Calculated properties

DFT-r2SCAN run on ScZr2O2 (space group P-3m1) finished: net moment = 0.03 μB/atom
DFT-PBEsol run on NiCu2In4Sn2 (space group #164) finished: volume = 20.3 Å³/atom
r2SCAN+rVV10 run on Cu3P4S3I3 (space group #62) finished: volume = 25.7 Å³/atom
RPBE run on Zr36Ni11N12Po (space group #25), compare: mixture finished: band gap in RPBE = 0.00 eV
DFT-HSE06 run on wurtzite BAs (space group P63mc) finished: calculated band gap = 1.77 eV; vs measured: BAs (cubic (zinc blende), F-43m): band gap 1.82 eV (single crystal, 300 K, UV-visible absorption)
DFT-r2SCAN run on BaNb2O5 (space group Cmmm) finished: energy of formation = -3.00 eV/atom
DFT-r2SCAN run on BaCe4O6 (space group #63) finished: density = 7.07 g/cm³, energy above competing phases = 62 meV/atom, cohesive energy = 6.44 eV/atom, states at Fermi level = 0.34 per eV per atom
DFT-HSE06 run on Na13Nb4O17 (space group #2) finished: calculated least direct gap = 3.18 eV
DFT-r2SCAN run on Pr3Cu4Sn4 (space group #71) finished: density = 7.84 g/cm³, energy above competing phases = -16 meV/atom, states at Fermi level = 0.21 per eV per atom
DFT-HSE06 run on RaBi2O6 (space group P-31m) finished: energy of formation = -1.29 eV/atom
PBE0 run on Sc5Ir2O12 (space group #12) finished: calculated band gap = 1.49 eV
DFT-HSE06 run on PbZn7Al16O32 (space group #215) finished: calculated band gap with spin-orbit coupling = 3.62 eV
DFT-r2SCAN run on quaternary Heusler MnCoNiSn (space group #216), (110) surface plane finished: surface energy = 1.56 J/m2
DFT-r2SCAN run on Mg2Ta5C6 (space group #166) finished: volume = 12.1 Å³/atom
r2SCAN+rVV10 run on SrAl12Sb6Se10 (space group #217) finished: volume = 28.3 Å³/atom
DFT-r2SCAN run on Zr3Ru12AlC4 (space group #123), (100) surface plane (remark: on the ZrRu2Al side of (100), next to Ru and Zr) finished: barrier to splitting adsorbed N2 in r2SCAN = 1.92 eV, transition-state energy for splitting N2 in r2SCAN = -0.23 eV, energy of N2's fragments side by side in r2SCAN = -0.76 eV